First-principles data

Au2In2SnSb (P-4m2) | PBEsol | a: 4.683 Å | lattice constant c: 6.665 Å | volumetric mass density: 9.817 g cm⁻³ | mean nearest-neighbour distance: 2.865 Å
SbGaPAs (Pmm2) | PBEsol | D(E) averaged from about 0.2 eV below to about 0.2 eV above E_F: 0.467 states/eV per atom | average v_F: 5.523 10⁵ m/s
FeNiB2 (Amm2), +0.75% shear strain between [001] and [010] | PBEsol | D(E) averaged from about 0.2 eV below to about 0.2 eV above E_F: 0.456 states/eV per atom | average v_F: 3.008 10⁵ m/s | spin polarization ratio near the Fermi energy: 5.86 % | maximum local spin moment: 0.945 Bohr magnetons | elastic strain energy: 0.227 meV per atom | shear component of the stress tensor: 1.243 GPa
CsBiF4 (R-3m) | GW (G0W0@PBE) | theoretical energy band gap: 7.08 eV
Co₃InN (Pm3̄m, No. 221) | PBEsol | heat of formation: -0.13 eV/atom
BaAlSiH (P3m1, No. 156) | PBE (remark: doubtful) | low-frequency dielectric constant: 19.9
Y2O2Te (I4/mmm) | PBEsol | m_h* (harmonic average over directions): 0.405 mₑ
AuAg₃Sn₄ (C2/m, No. 12) | PBEsol | heat of formation: -0.07 eV/atom
alpha-Sn | r2SCAN | melting point: 771.6 K [measured: Sn (I41/amd): melting point 232 °C, or 505 K (bulk)]
ThRu3Si2 (P6/mmm) | r2SCAN | heat of formation: -0.78 eV/atom
wurtzite CuCl | LDA | m_h* (harmonic average over directions): 0.685 mₑ [measured: CuCl (F-43m): hole mass 1.8 m_e (single crystal)]
NaCa₂LaTi₄O₁₂ (P4̄2m, No. 111) | MACE-MPA-0 (machine-learned potential) | V/N: 11.7 A^3/atom
HfTiO4 (P-4m2) | r2SCAN | theoretical energy band gap: 2.82 eV [measured: HfTiO4 (orthorhombic, Pbcn): optical gap 3.42 eV (film, annealed, indirect allowed transition, XPS Hf:Ti 0.38:0.62, optical absorption)]
Hf₂CN (R3̄m, No. 166), ε_biax = +1% in the (112̄0) plane | PBEsol | V/N: 12.0 A^3/atom
WO3 (Cmcm), +0.8% biaxial strain in the (010) plane | vdW-DF-cx (remark: doubtful) | m_h* (harmonic average over directions): 1.587 mₑ
willemite-II Si₃N₄, at a pressure of 6 GPa | TPSS | V/N: 9.4 A^3/atom [measured: Si3N4 (P63/m) at ambient pressure: volume 10.39 Å³/atom (150 K, diffraction)]
MgSr₂TeO₆ (P4/mmm, No. 123), P4/mmm-type order, 33% pairs of dissimilar atoms | optB88-vdW (remark: doubtful: it includes the strain energy of another functional's geometry) | total energy with respect to the Fm3̄m-ordered phase: 213.1 meV per atom
SnSeS, two-dimensional (2D) nanosheet | r²SCAN+D3(BJ)-ATM | theoretical minimum direct band gap: 1.345 eV
W3MoS3Se5 (P3m1), -3% uniaxial strain along [11-20] | PBE+D3(BJ) | V/N: 18.5 A^3/atom
CaF2 (Fm-3m), +6.75% shear strain between [001] and [110] | revPBE (remark: doubtful) | m_h* (harmonic average over directions): 2.151 mₑ
InGa2AlP4 (Pm), +1% uniaxial strain along [001] | MACE-MPA-0 (machine-learned potential) | elastic strain energy: 0.711 meV per atom | uniaxial tensile stress (negative in compression): 1.021 GPa
MgSnO3 (Pca21), on the lattice of CdSnO3 | vdW-DF2 (remark: doubtful) | m_h* (harmonic average over directions): 9.107 mₑ
SrAl2ZrO6 (R32) | r2SCAN | heat of formation: -3.29 eV/atom
SiGe3 (P3m1), +1% biaxial strain in the (0001) plane | GFN1-xTB (tight binding) | elastic strain energy: 2.251 meV per atom | mean in-plane stress σ_∥ (positive = tensile): 1.494 GPa